DFT results

holmium magnesium palladium hydride (Ho3Mg3Pd3H) (No. 38); DFT-r2SCAN; formation energy per atom -0.7 eV per atom
Sr2TiGeO6 (Fm-3m); DFT-r2SCAN; theoretical density 5.69 g/cm^3; signed distance to the hull of all other phases (positive above) 9 meV per atom; atomisation energy per atom 5.90 eV per atom
cesium lutetium cadmium sulfide (CsLuCd3S5) (No. 160); DFT-r2SCAN; calculated energy band gap 2.1 eV
lutetium iridium boride (LuIr2B2) (No. 180); DFT-r2SCAN; total magnetic moment per atom 0.0 μ_B/atom
neodymium tin antimonide (NdSn4Sb4) (No. 164); DFT-PBEsol; theoretical density 6.87 g/cm^3; N(EF) 0.31 per eV per atom
YI3 (P63/mcm); r2SCAN+rVV10; theoretical density 4.47 g/cm^3; atomisation energy per atom 3.75 eV per atom [measured: YI3 (R-3): cohesive energy = 3.46 eV per atom (heats of formation); YI3 (trigonal, R-3): density = 4.62 g/cm³]
NpP (Fm-3m); r2SCAN+rVV10; total magnetic moment per atom 1.9 μ_B/atom
strontium chromium vanadium oxide (Sr2CrVO6) (No. 225); DFT-r2SCAN; total magnetic moment per atom 0.0 μ_B/atom
NaLuSiO4 (Pnma); DFT-HSE06; calculated energy band gap 6.1 eV
Ba(N3)Cl (No. 11); r2SCAN+rVV10; shear modulus of elasticity 20 GPa; Young's modulus of elasticity 53 GPa
double perovskite Sr2InSbO6; DFT-PBE; calculated direct gap Eg^dir 1.86 eV [measured: optical gap = 4.0 eV (roughly, leaving aside a weak absorption at lower energies, at room temperature, by diffuse reflectance, on a powder)]
ScAu (Pm-3m); DFT-PBE; bulk modulus K 105 GPa
NdHg3 intermetallic (No. 221); DFT-PBE; theoretical density 11.87 g/cm^3; signed distance to the hull of all other phases (positive above) 48 meV per atom; N(EF) 1.08 per eV per atom
manganese phosphide (Mn2P) (No. 62); DFT-r2SCAN; average volume per atom 12 Å3/atom [measured: Mn2P (P-62m): volume = 12.26 Å³/atom (diffraction)]
potassium iron titanium selenide (KFeTi2Se5) (No. 11); DFT-r2SCAN; theoretical density 4.74 g/cm^3; signed distance to the hull of all other phases (positive above) 33 meV per atom; atomisation energy per atom 4.21 eV per atom; N(EF) 0.29 per eV per atom
uranium silicide (USi) (No. 62), spin-unpolarized; DFT-r2SCAN; formation energy per atom -0.3 eV per atom [measured: USi (orthorhombic FeB-type, Pnma): formation enthalpy = -83.65 kJ/mol (tabulated experimental value)]
sodium rhenium chloride (Na2ReCl6) (No. 225); r2SCAN+rVV10; theoretical density 3.39 g/cm^3; signed distance to the hull of all other phases (positive above) 87 meV per atom; atomisation energy per atom 3.43 eV per atom
TeSO5 (No. 4); r2SCAN+rVV10; formation energy per atom -1.2 eV per atom
cesium nickel antimonide (CsNiSb3) (No. 194); r2SCAN+rVV10; formation energy per atom -0.2 eV per atom
LiMo2SbO8 (No. 15); DFT-r2SCAN; theoretical density 5.09 g/cm^3; signed distance to the hull of all other phases (positive above) 4 meV per atom; atomisation energy per atom 5.20 eV per atom
Mg2CoF6 (P42/mnm); r2SCAN+U (remark: the magnetic order is undecided); total magnetic moment per atom 0.3 μ_B/atom
sodium calcium chloride (Na2CaCl4) (No. 122); r2SCAN+rVV10; total magnetic moment per atom 0.0 μ_B/atom
Ac2CoMnO6 (C2/m), element: Mn; PBEsol+U+V; average Hubbard interaction ⟨U⟩ by the linear-response (LR) method 7.41 eV; average metal–ligand intersite Hubbard V from linear response 0.92 eV; d-projected weight at the valence-band maximum (VBM) within PBEsol+U+V 12 %
CsSr2Br4Cl (No. 140); r2SCAN with spin-orbit coupling; valence-band-edge spin splitting calculated with r²SCAN 0.000 meV; r2SCAN Rashba coefficient αR at the valence band maximum 0.00 eV Å; r2SCAN spin splitting at the conduction band minimum 0.000 meV; Rashba parameter at the conduction band minimum (r2SCAN) 0.00 eV Å; valley splitting energy at the top of the valence band with the r2SCAN meta-GGA 0.000 meV